When TiMn3RuP4 [Pmc21] is calculated with r2SCAN+rVV10, the atomic volume is 14 A^3/atom.

We ran DFT (r2SCAN) on Co2MnAs [Cmcm, no. 63] and found that its atomic volume is 13 A^3/atom.

We ran r2SCAN+rVV10 on NiS2 [Pnnm, no. 58] and found that its atomic volume is 15 A^3/atom. In experiments on NiS2 (Pa-3), the volume is 15.24 Å³/atom (135 K, diffraction).

We ran DFT (r2SCAN) on Mo2N [P63/mmc] (no spin) and found that its atomic volume is 12 A^3/atom. As measured, Mo2N (I41/amd) has a volume of 11.76 Å³/atom (diffraction).

When Ti6Ge [P63/m] is calculated with DFT (r2SCAN), the atomic volume is 17 A^3/atom.

We ran DFT (r2SCAN) on Hg5Pd6Ni [P4/nmm, no. 129] and found that its atomic volume is 17 A^3/atom.

We ran r2SCAN+rVV10 on Y2C3Sb [Pc] and found that its atomic volume is 18 A^3/atom.

When ScTi3Sb4 [R3] is calculated with r2SCAN+rVV10, the atomic volume is 20 A^3/atom.

We ran r2SCAN+rVV10 on P3O7 [Cc] and found that its atomic volume is 13 A^3/atom.

We ran HSEsol on LiLaSe2 [R-3m] and found that its atomic volume is 25 A^3/atom.

We ran r2SCAN+rVV10 on Y3GeTaCl5 [I-4m2, no. 119] and found that its atomic volume is 23 A^3/atom.

When LaKSi [Pnma, no. 62] is calculated with DFT (r2SCAN), the atomic volume is 34 A^3/atom.

We ran DFT (r2SCAN) on BaSr2MoSe6 [I41/acd] and found that its atomic volume is 31 A^3/atom.

We ran r2SCAN+rVV10 on RhW3P2 [Pmmn, no. 59] and found that its atomic volume is 15 A^3/atom.

We ran DFT (r2SCAN) on NiSi3 [Pm-3m] and found that its atomic volume is 14 A^3/atom.

We ran DFT (r2SCAN) on Ru7La3 [P-6, no. 174] and found that its atomic volume is 20 A^3/atom.

When Ni2PtO4 [Imma] is calculated with r2SCAN+U, the atomic volume is 11 A^3/atom.

When GaCr2Ge [I4/mmm, no. 139] is calculated with DFT (r2SCAN), the atomic volume is 15 A^3/atom.

We ran r2SCAN+rVV10 on ZrGaBiO5 [Cc, no. 9] and found that its atomic volume is 13 A^3/atom.

We ran r2SCAN+rVV10 on IrBi2O7 [Imma, no. 74] and found that its atomic volume is 14 A^3/atom.

When Al4NbC4 [P-3m1, no. 164] (no spin) is calculated with r2SCAN+rVV10, the atomic volume is 11 A^3/atom.

We ran r2SCAN+U on Fe14B3F51 [R3, no. 146] and found that its atomic volume is 13 A^3/atom.

When Bi5In2Ni3 [P-3m1, no. 164] is calculated with r2SCAN+rVV10, the atomic volume is 25 A^3/atom.

We ran DFT (r2SCAN) on ReHfBa2N5 [Pnma, no. 62] and found that its atomic volume is 17 A^3/atom.

When Ti2SiO6 [Pnma, no. 62] is calculated with DFT (r2SCAN), the atomic volume is 11 A^3/atom.

When W2NaKO6 [P4/mmm, no. 123] is calculated with DFT (r2SCAN), the atomic volume is 12 A^3/atom.

We ran DFT (r2SCAN) on PtZnBaTe3 [Pnma, no. 62] and found that its atomic volume is 31 A^3/atom.

We ran DFT (r2SCAN) on KNb4O5F [P4/mmm] and found that its atomic volume is 13 A^3/atom. Experimentally, it has a volume of 13.15 Å³/atom (diffraction).

We ran r2SCAN+U on VGa3O6 [R-3, no. 148] and found that its atomic volume is 10 A^3/atom.

When BNO4 [P21/c] is calculated with r2SCAN+rVV10, the atomic volume is 12 A^3/atom.

When Ru2FeCuO6 [R3, no. 146] is calculated with r2SCAN+U, the atomic volume is 10 A^3/atom.

When Sc2O3 [C2/m, no. 12] is calculated with DFT (r2SCAN), the atomic volume is 12 A^3/atom. When Sc2O3 (Ia-3) is measured, the volume is 11.80 Å³/atom (diffraction).